When ZnFeMnMo in F-43m is calculated with r²SCAN (remark: doubtful), the net moment is 1.27 μB per atom. We ran PET-OMat-S+D3(BJ) (machine-learned potential) on AlGa4PN6 in R3 and found that its energy of formation is -0.57 eV per atom. We ran HISS on UBa2P2O10 in C2/m and found that its calculated band gap is 5.58 eV. We ran GGA-PBEsol on GaCu4Y5 in P4/mmm (pressure: 1 GPa) and found that its volume is 20.2 Å³ per atom. When C22H12S4 in P-1 is calculated with rVV10 (remark: doubtful: the cell isn't fully relaxed), the calculated band gap is 1.49 eV. We ran revPBE0 on Ag2Cs4PAs in Amm2 (+1.6% (100) biaxial strain) and found that its calculated smallest direct gap is 2.416 eV. We ran mBEEF on Co5Fe in Cmmm (remark: doubtful: it includes the strain energy of another functional's geometry) and found that its energy of formation is -0.10 eV per atom. When CrCs3O8 in I-42m is calculated with r²SCAN, the energy of formation is -1.28 eV per atom. We ran rVV10 on C6H2I4 in P21/c (remark: doubtful) and found that its mean electron mass is 1.23 electron masses. In the lab, Fe2MoB4 (Immm) shows a = 2.984, b = 3.128, c = 12.7 Å (diffraction, on the paper's own axes). When Fe2MoB4 in Immm (+1% (001) biaxial strain) is calculated with r²SCAN, the lattice constant a is 3.033 Å, the lattice constant b is 3.074 Å, the lattice constant c is 12.61 Å, the density is 7.086 g/cm³, the mean distance to the nearest neighbour is 1.955 Å and the shortest distance from Mo to its first shell of neighbours is 2.345 Å. When GaB3N4 in Imm2 is calculated with LDA (remark: doubtful), the hole mass (harmonic mean over directions) is 0.764 m_e. We ran r²SCAN on CdSnBi2 in Fm-3m and found that its density of states within about 0.2 eV of the Fermi level is 0.542 states/eV per atom and its mean Fermi velocity is 9.106 10⁵ m/s. When MoV4Si3 in I4/mcm is calculated with SevenNet-l3i5 (machine-learned potential) (remark: without LO-TO splitting), the top optical phonon is 505 cm⁻¹. We ran HSE06 on Lu6MoO12 in R-3 (on the lattice of Sc6MoO12) and found that its bulk modulus is 272 GPa. When FeGaIn in Pmmm (spins alternating (010) planes) is calculated with GGA-PBEsol, the calculated band gap is 0.00 eV. When Ag2GeSiTe4 in C2 is calculated with MACE-MPA-0 (machine-learned potential), the volume is 33.4 Å³ per atom. We ran HSE06 on EuOF in R-3m and found that its net moment is 2.00 μB per atom. We ran PET-MAD-S 1.6 (machine-learned potential) on HfZrAg in P4/mmm and found that its shear modulus (Hill average) is 44.84 GPa, its Young's modulus (Hill average) is 117.1 GPa, its energy relative to the P4/nmm structure is 1.54 meV/atom, its Poisson's ratio (Hill average) is 0.305, its longitudinal speed of sound in a polycrystal is 4.002 km/s and its transverse speed of sound in a polycrystal is 2.119 km/s. We ran GGA-PBEsol on FeCr3V2 in R-3m and found that its volume is 11.8 Å³ per atom. When Pb2V in P6_222 is calculated with HSE12 (remark: not the ground state), the net moment is 1.17 μB per atom. We ran HSE06 on CaInVF6 in P312 (+2% uniaxial strain along [0001]) and found that its largest spin moment on one atom is 1.867 μB, its energy relative to the unstrained cell is 0.153 meV/atom and its uniaxial stress, positive in tension is 0.419 GPa. Experimentally, unstrained Ca3SiO (Pnma) has a band gap of 0.87 eV (powder, diffuse reflectance). When orthorhombic antiperovskite Ca3SiO in Pnma ((010)-plane biaxial strain: +1%, cell clamped out of plane) is calculated with GGA-PBEsol, the calculated band gap is 0.00 eV. When Zn2Ni12CuAg in Cmmm is calculated with r²SCAN, the net moment is 0.40 μB per atom. When ordered W0.25Mo0.75Se2 in P-6m2 (-3% (0001) biaxial strain) is calculated with MACE-MPA-0+D3(BJ) (machine-learned potential), the energy relative to the unstrained cell is 26.55 meV/atom and the mean in-plane stress, positive in tension is -7.335 GPa. We ran GGA-PBEsol on Fe2ReSi in Fm-3m and found that its volume is 11.6 Å³ per atom. We ran PET-OMat-S (machine-learned potential) on AlCuCo in I4mm (remark: without LO-TO splitting) and found that its top optical phonon is 312 cm⁻¹. When LaScAl2O6 in P4/mmm is calculated with GGA-PBEsol, the calculated band gap is 1.98 eV. We ran PET-OMat-S (machine-learned potential) on NbTa2N3 in P-6 and found that its bulk modulus is 299 GPa. We ran SOGGA on Os6BSi2 in P-62m and found that its volume is 12.5 Å³ per atom. When Al2Ag2S2TeSe in P1 (P1 site ordering, fraction of unlike pairs = 50%) is calculated with HSE06, the energy of formation is -0.56 eV per atom. Measurements on In2O3 (Ia-3) find an electron mass of 0.3 m_e (density-of-states). We ran r²SCAN on corundum-type indium oxide in R-3c and found that its mean electron mass is 0.19 electron masses. We ran HSE06 on AlIr6Zr in P4/mmm (uniaxial strain ∥ [001]: +2%) and found that its density of states within about 0.2 eV of the Fermi level is 0.575 states/eV per atom, its energy relative to the unstrained cell is 4.390 meV/atom and its uniaxial stress, positive in tension is 5.016 GPa.